Calculated properties

| Compound | Space group | Case | lab value | Method | Remark | Result |
|---|---|---|---|---|---|---|
| Fe2Pd8Sb | C2/m | (100) surface, 6.7 Å film | - | DFT-HSE06 | doubtful | spin polarization P close to the Fermi level -15.92 % |
| Br4 Hg1 Ti2(010) | C2/m | 6.9 Å film | - | HISS | - | calculated direct band gap 1.564 eV |
| Y2Sc2AlN5 | C2/m | (110) surface, 12.1 Å film | - | DFT (LDA) | - | calculated band gap 0.8 eV |
| Co1 Pd1(11-20) | P-6m2 | 5.3 Å film | - | DFT-r2SCAN | - | workfunction 4.6 eV |
| monoclinic Gd2O3 | C2/m | Ba substituting for Gd (site 2 of 3), 1 in 12 | Gd2O3 (C2/m): optical gap = 5.1 eV (roughly, at an unstated temperature, by electron energy-loss spectroscopy, on a thinned polycrystal) | PBE0 | - | calculated maximum bandgap in the neighbourhood of the Fermi energy 4.608 eV; calculated energy gap between occupied and unoccupied states 0.976 eV; total magnetic moment per cell 76 μB; largest local spin magnetic moment μ_spin 6.926 μB |
| 4Hb-TaS2 | - | freestanding sheet, 1 layer | - | rVV10 | - | cleavage energy 0.6 J m-2 |
| Ta5Nb2Co6 | R-3m | (10-11) surface, 12.6 Å film | - | HSE03 | doubtful: it includes the strain energy of another functional's geometry | γ_surf 3.1 J m-2 |
| Hf1 Se1 Te1 | P1 | neutral hafnium vacancy (V(Hf)) (site 1 of 5), 30-atom cell, from the pure elements | - | DFT-r2SCAN | doubtful: it includes the strain energy of another functional's geometry | defect formation energy 5.1 eV |
| C3 Mo2 Ta2 | P-1 | neutral tantalum vacancy (V(Ta)), 28-atom cell | - | DFT-PBEsol | - | density of states N(E) averaged over approximately E_F ± 0.4 eV 0.359 states/eV per atom |
| In6 Pd4 Sr1 | I-42m | silver substituting for palladium (Ag(Pd)), 1 in 12 | - | DFT-r2SCAN | - | substitutional energy 1.0 eV |
| La1 Sb1(110) | P4/mmm | 8.8 Å film | - | r2SCAN+rVV10 | doubtful: it includes the strain energy of another functional's geometry | γ_surf 0.9 J m-2 |
| Nb2 Ru3 Ti1(10-10) | P-3m1 | 11.4 Å film | - | HISS | - | workfunction 3.8 eV |